* rutile germanium dioxide: PBE arithmetic mean of the Voigt and Reuss shear moduli 125.5 GPa, Hill Young's modulus E<sub>H</sub> 312.5 GPa, elastic tensor component C<sub>11</sub> 264.3 GPa, elastic tensor component C<sub>13</sub> 151.1 GPa, elastic tensor component C<sub>33</sub> 502.3 GPa, elastic tensor component C<sub>44</sub> 131.4 GPa [lab value: shear modulus 150 GPa (tetragonal, isotropic average), Young's modulus 378 GPa (tetragonal, isotropic average), C11 337.2 GPa (rutile structure, 298 K), C13 187.4 GPa (single crystal, ultrasonics), C33 599.4 GPa (rutile structure, 298 K), C44 161.5 GPa (single crystal, ultrasonics)]
* Au2Cu2In3Sn in Pmm2: PET-OMat-S (machine-learned potential) arithmetic mean of the Voigt and Reuss shear moduli 21.48 GPa, Hill Young's modulus E<sub>H</sub> 58.34 GPa, isotropic Poisson ratio (VRH) 0.358, polycrystalline longitudinal elastic wave velocity v<sub>l</sub> 3.108 km s⁻¹, v<sub>t</sub> (polycrystal) 1.462 km s⁻¹, elastic-constant Debye temperature T<sub>D</sub> 179.5 K
* CuO in Fm-3m: PET-OMat-S (machine-learned potential) arithmetic mean of the Voigt and Reuss shear moduli 10.09 GPa, Hill Young's modulus E<sub>H</sub> 29.69 GPa, elastic tensor component C<sub>11</sub> 174.4 GPa, elastic tensor component C<sub>12</sub> 166.1 GPa, elastic tensor component C<sub>44</sub> 17.96 GPa, isotropic Poisson ratio (VRH) 0.471 [lab value: CuO (C2/c): shear modulus 47 GPa (polycrystal, measured elastic data extrapolated to full density), Young's modulus 125 GPa (polycrystal, measured elastic data extrapolated to full density), Poisson's ratio 0.31 (polycrystal, measured elastic data extrapolated to full density)]
* HfC in Fm-3m, on the lattice of NbC: PET-OMat-S (machine-learned potential) arithmetic mean of the Voigt and Reuss shear moduli 219.9 GPa, Hill Young's modulus E<sub>H</sub> 543.4 GPa, elastic tensor component C<sub>11</sub> 736.6 GPa, elastic tensor component C<sub>12</sub> 144.8 GPa, elastic tensor component C<sub>44</sub> 180.1 GPa, isotropic Poisson ratio (VRH) 0.235 [lab value: unstrained HfC (B1 NaCl, Fm-3m): Young's modulus 461 GPa (298 K), C12 114 GPa (298 K), C44 180 GPa (298 K); unstrained HfC (Fm-3m): shear modulus 186 GPa (average shear modulus), C11 500 GPa, Poisson's ratio 0.18 (298 K)]
* Th2BiO2I in P4mm: r2SCAN (remark: doubtful: it relaxed to a cell whose proportions differ from the given one's by over 8%) arithmetic mean of the Voigt and Reuss shear moduli 25.23 GPa, Hill Young's modulus E<sub>H</sub> 57.48 GPa, elastic tensor component C<sub>11</sub> 132.3 GPa, elastic tensor component C<sub>12</sub> 16.17 GPa, elastic tensor component C<sub>13</sub> 9.76 GPa
* MnFeP2 in Pmn21: PET-OMat-S (machine-learned potential) arithmetic mean of the Voigt and Reuss shear moduli 120.7 GPa, Hill Young's modulus E<sub>H</sub> 295.6 GPa
* Al4GeO8 in C2/m: MACE-MPA-0 (machine-learned potential) arithmetic mean of the Voigt and Reuss shear moduli 95.39 GPa, Hill Young's modulus E<sub>H</sub> 241.0 GPa, isotropic Poisson ratio (VRH) 0.263, polycrystalline longitudinal elastic wave velocity v<sub>l</sub> 8.769 km s⁻¹, v<sub>t</sub> (polycrystal) 4.971 km s⁻¹, elastic-constant Debye temperature T<sub>D</sub> 758.6 K
* 2H-zinc selenide: PBEsol arithmetic mean of the Voigt and Reuss shear moduli 28.15 GPa, Hill Young's modulus E<sub>H</sub> 73.88 GPa, elastic tensor component C<sub>11</sub> 105.4 GPa, elastic tensor component C<sub>12</sub> 50.48 GPa, elastic tensor component C<sub>13</sub> 38.56 GPa [lab value: ZnSe (F-43m): shear modulus 29 GPa (polycrystal, 298 K), Young's modulus 70.3 GPa (polycrystal, CVD)]
* Li6CuZn in P-6m2: PET-OMAD-S (machine-learned potential) arithmetic mean of the Voigt and Reuss shear moduli 10.93 GPa, Hill Young's modulus E<sub>H</sub> 28.48 GPa, elastic tensor component C<sub>11</sub> 38.23 GPa, elastic tensor component C<sub>12</sub> 19.51 GPa, elastic tensor component C<sub>13</sub> 11.71 GPa, elastic tensor component C<sub>33</sub> 54.66 GPa
* MoTiN<sub>2</sub> in P3m1, #156: PET-OMat-S (machine-learned potential) arithmetic mean of the Voigt and Reuss shear moduli 176.4 GPa, Hill Young's modulus E<sub>H</sub> 441.3 GPa, elastic tensor component C<sub>11</sub> 469.2 GPa, elastic tensor component C<sub>12</sub> 150.3 GPa, elastic tensor component C<sub>13</sub> 211.0 GPa, elastic tensor component C<sub>33</sub> 622.6 GPa
* VNbTiN<sub>3</sub> in C2/m, #12: MACE-MPA-0 (machine-learned potential) arithmetic mean of the Voigt and Reuss shear moduli 114.0 GPa, Hill Young's modulus E<sub>H</sub> 297.9 GPa, highest Gamma-point phonon wavenumber of the calculated cell 563.2 cm-1, energy per atom referenced to the Imm2 atomic arrangement 16.45 meV atom⁻¹, isotropic Poisson ratio (VRH) 0.306, polycrystalline longitudinal elastic wave velocity v<sub>l</sub> 7.819 km s⁻¹
* Ba4BiSb in Cmmm: MACE-MPA-0 (machine-learned potential) arithmetic mean of the Voigt and Reuss shear moduli 11.72 GPa, Hill Young's modulus E<sub>H</sub> 29.75 GPa, highest Gamma-point phonon wavenumber of the calculated cell 92.65 cm-1, energy per atom referenced to the I4mm atomic arrangement 1.677 meV atom⁻¹
* Co<sub>4</sub>NbTi in R-3m, #166: PET-OMat-S (machine-learned potential) arithmetic mean of the Voigt and Reuss shear moduli 103.0 GPa, Hill Young's modulus E<sub>H</sub> 262.5 GPa, elastic tensor component C<sub>11</sub> 339.7 GPa, elastic tensor component C<sub>12</sub> 124.6 GPa, elastic tensor component C<sub>13</sub> 116.3 GPa, elastic tensor component C<sub>33</sub> 350.0 GPa
* ordered Mg<sub>0.5</sub>Zn<sub>0.5</sub>O in P3m1, #156: PBEsol arithmetic mean of the Voigt and Reuss shear moduli 42.84 GPa, Hill Young's modulus E<sub>H</sub> 115.9 GPa, elastic tensor component C<sub>11</sub> 198.2 GPa, elastic tensor component C<sub>12</sub> 112.5 GPa, elastic tensor component C<sub>13</sub> 98.53 GPa
* InGa2Al2N5 in Cm: PET-MAD-S 1.6+D3(BJ) (machine-learned potential) arithmetic mean of the Voigt and Reuss shear moduli 105.4 GPa, Hill Young's modulus E<sub>H</sub> 266.8 GPa, isotropic Poisson ratio (VRH) 0.266, empirical-model Hv 15.91 GPa, polycrystalline longitudinal elastic wave velocity v<sub>l</sub> 7.814 km s⁻¹, v<sub>t</sub> (polycrystal) 4.413 km s⁻¹
* Al<sub>2</sub>GaAs<sub>3</sub> in Imm2, #44: GFN1-xTB (tight binding) arithmetic mean of the Voigt and Reuss shear moduli 28.64 GPa, Hill Young's modulus E<sub>H</sub> 74.60 GPa